DFT results

crystal & space group & experimental value & theory & result \\
\hline
CaMgSiO4 olivine & - & bulk modulus = 113 GPa (olivine, single crystal, 300 K, isothermal, K' fixed at 4, natural sample with minor Fe, high-pressure X-ray diffraction) & r2SCAN meta-GGA & highest mode slope 5.2 cm-1/GPa; highest mode Gruneisen parameter 0.59; least Gruneisen parameter of modes from 50 cm-1 0.0; bulk modulus 110 GPa \\
LaNi & Cmcm, no. 63 & - & r2SCAN meta-GGA & highest mode slope 2.5 cm-1/GPa; highest mode Gruneisen parameter 1.10; least Gruneisen parameter of modes from 50 cm-1 0.6; bulk modulus 52 GPa \\
CaIrO3-type MgGeO3 & - & MgGeO3 (ilmenite, R-3): bulk modulus = 195 GPa & r2SCAN meta-GGA & highest mode slope 5.0 cm-1/GPa; highest mode Gruneisen parameter 1.25; least Gruneisen parameter of modes from 50 cm-1 0.6; bulk modulus 189 GPa \\
pyrite-type PdSe2 & - & - & r2SCAN meta-GGA & highest mode slope 1.0 cm-1/GPa; highest mode Gruneisen parameter 0.38; least Gruneisen parameter of modes from 50 cm-1 -1.5; bulk modulus 92 GPa \\
Cu3Mo2O10 & P21/c & - & r2SCAN meta-GGA & highest mode slope 0.0 cm-1/GPa; highest mode Gruneisen parameter 0.00; least Gruneisen parameter of modes from 50 cm-1 -2.7; bulk modulus 32 GPa \\
MoB-type WB & - & bulk modulus = 381 GPa (powder, radial X-ray diffraction in a diamond anvil cell to 36 GPa) & r2SCAN meta-GGA & highest mode slope 3.4 cm-1/GPa; highest mode Gruneisen parameter 1.88; least Gruneisen parameter of modes from 50 cm-1 1.58; bulk modulus 361 GPa \\
Ag2BiO3 & Pnn2 & - & r2SCAN meta-GGA & highest mode slope 10.4 cm-1/GPa; highest mode Gruneisen parameter 2.14; bulk modulus 105 GPa \\
L10 MnGa & P4/mmm & - & r2SCAN meta-GGA & highest mode slope 5.4 cm-1/GPa; highest mode Gruneisen parameter 2.37; least Gruneisen parameter of modes from 50 cm-1 1.97; bulk modulus 100 GPa \\
ScMoO4 & Pbcn, no. 60 & - & r2SCAN+U & highest mode slope 3.1 cm-1/GPa; highest mode Gruneisen parameter 0.75; least Gruneisen parameter of modes from 50 cm-1 -4.7; bulk modulus 184 GPa \\
Sr4Ir6O19 & I23 & - & r2SCAN meta-GGA & highest mode slope 5.4 cm-1/GPa; highest mode Gruneisen parameter 0.85; bulk modulus 113 GPa \\
Ti2GeSi & P21/m & - & r2SCAN meta-GGA & highest mode slope 4.9 cm-1/GPa; highest mode Gruneisen parameter 1.56; least Gruneisen parameter of modes from 50 cm-1 1.2; bulk modulus 144 GPa \\
AgCu2PS4 & Pmn21, no. 31 & - & r2SCAN meta-GGA & highest mode slope 7.3 cm-1/GPa; highest mode Gruneisen parameter 1.13; least Gruneisen parameter of modes from 50 cm-1 -0.2; bulk modulus 77 GPa \\
Mg2(BO3)F & Pnma & - & r2SCAN meta-GGA & highest mode slope 6.0 cm-1/GPa; highest mode Gruneisen parameter 0.55; least Gruneisen parameter of modes from 50 cm-1 -1.4; bulk modulus 130 GPa \\
Ba2SiSe4 & P21/m, no. 11 & - & r2SCAN+rVV10 & highest mode slope 7.3 cm-1/GPa; highest mode Gruneisen parameter 0.52; least Gruneisen parameter of modes from 50 cm-1 0.1; bulk modulus 31 GPa \\
K3Ta3Si2O13 & P-62m, no. 189 & - & r2SCAN meta-GGA & highest mode slope -2.5 cm-1/GPa; highest mode Gruneisen parameter -0.27; bulk modulus 116 GPa \\
cubic perovskite SrNbO3 & - & - & r2SCAN meta-GGA & highest mode slope 8.2 cm-1/GPa; highest mode Gruneisen parameter 2.55; least Gruneisen parameter of modes from 50 cm-1 0.34; bulk modulus 189 GPa \\
Ba4Ir2O9 & P-3m1 & - & r2SCAN meta-GGA & highest mode slope 8.3 cm-1/GPa; highest mode Gruneisen parameter 0.98; least Gruneisen parameter of modes from 50 cm-1 -3.5; bulk modulus 89 GPa \\
Ba3Al5 & P63/mmc & - & r2SCAN meta-GGA & highest mode slope 9.7 cm-1/GPa; highest mode Gruneisen parameter 1.11; least Gruneisen parameter of modes from 50 cm-1 0.75; bulk modulus 35 GPa \\
Cu2CdSnSe3S & Cm & - & r2SCAN meta-GGA & highest mode slope 7.5 cm-1/GPa; highest mode Gruneisen parameter 1.51; least Gruneisen parameter of modes from 50 cm-1 -2.4; bulk modulus 63 GPa \\
Heusler CuAuZn2 & - & - & r2SCAN meta-GGA & highest mode slope 3.3 cm-1/GPa; highest mode Gruneisen parameter 2.70; least Gruneisen parameter of modes from 50 cm-1 2.5; bulk modulus 135 GPa \\
AgBF4 & Pnma & - & r2SCAN meta-GGA & highest mode slope 3.8 cm-1/GPa; highest mode Gruneisen parameter 0.14; least Gruneisen parameter of modes from 50 cm-1 0.09; bulk modulus 42 GPa \\
Ba2IrO4 & I4/mmm, no. 139 & - & r2SCAN meta-GGA & highest mode slope 12.0 cm-1/GPa; highest mode Gruneisen parameter 2.71; least Gruneisen parameter of modes from 50 cm-1 0.44; bulk modulus 124 GPa \\
CaSc2O4 & Cmcm, no. 63 & - & r2SCAN meta-GGA & highest mode slope 5.5 cm-1/GPa; highest mode Gruneisen parameter 1.30; least Gruneisen parameter of modes from 50 cm-1 0.82; bulk modulus 161 GPa \\
Dy2O3 & P-3m1, no. 164 & Dy2O3 (Ia-3): bulk modulus = 144 GPa (powder, sonic resonance) & r2SCAN meta-GGA & highest mode slope 4.0 cm-1/GPa; highest mode Gruneisen parameter 1.20; least Gruneisen parameter of modes from 50 cm-1 0.91; bulk modulus 153 GPa \\
Ti3SnO8 & Immm & - & r2SCAN meta-GGA & highest mode slope 5.5 cm-1/GPa; highest mode Gruneisen parameter 1.54; least Gruneisen parameter of modes from 50 cm-1 -5.3; bulk modulus 223 GPa \\
CaIn & I4/mmm, no. 139 & - & r2SCAN meta-GGA & highest mode slope 7.4 cm-1/GPa; highest mode Gruneisen parameter 1.40; least Gruneisen parameter of modes from 50 cm-1 0.2; bulk modulus 38 GPa \\
HfGa2-type TiAl2 & - & - & r2SCAN meta-GGA & highest mode slope 4.8 cm-1/GPa; highest mode Gruneisen parameter 1.52; least Gruneisen parameter of modes from 50 cm-1 1.29; bulk modulus 118 GPa \\
CsCl-type LiAg & Pm-3m, no. 221 & - & r2SCAN meta-GGA & highest mode slope 10.5 cm-1/GPa; highest mode Gruneisen parameter 1.49; least Gruneisen parameter of modes from 50 cm-1 1.49; bulk modulus 46 GPa \\
CrGe & P213, no. 198 & - & r2SCAN meta-GGA & highest mode slope 5.9 cm-1/GPa; highest mode Gruneisen parameter 1.54; least Gruneisen parameter of modes from 50 cm-1 1.4; bulk modulus 74 GPa \\
CrF5 & Pbcm & - & r2SCAN+U+rVV10 & highest mode slope 3.8 cm-1/GPa; highest mode Gruneisen parameter 0.07; least Gruneisen parameter of modes from 50 cm-1 -0.03; bulk modulus 17 GPa \\
SrZn2Sn2 & P21/m & - & r2SCAN meta-GGA & highest mode slope 6.7 cm-1/GPa; highest mode Gruneisen parameter 1.76; least Gruneisen parameter of modes from 50 cm-1 1.4; bulk modulus 53 GPa \\
A15 W & - & W (bcc, Im-3m): bulk modulus = 323 GPa & r2SCAN meta-GGA & highest mode slope 1.7 cm-1/GPa; highest mode Gruneisen parameter 2.12; least Gruneisen parameter of modes from 50 cm-1 1.1; bulk modulus 315 GPa \\